Simulation summary

Sr-Cd-La compound SrCd<sub>4</sub>La (F-43m) | PET-MAD-S 1.6 (machine-learned potential) (remark: without LO-TO splitting) | highest zone-center phonon: 155 cm⁻¹
ordered Ge<sub>0.25</sub>Si<sub>0.75</sub> (P3m1) | DFT-PBEsol (remark: without LO-TO splitting) | highest zone-center phonon: 490 cm⁻¹; vs measured: Ge0.25Si0.75 (diamond-type random alloy, Fd-3m): highest zone-centre phonon = 502 cm⁻¹ (film, 300 K, Raman scattering)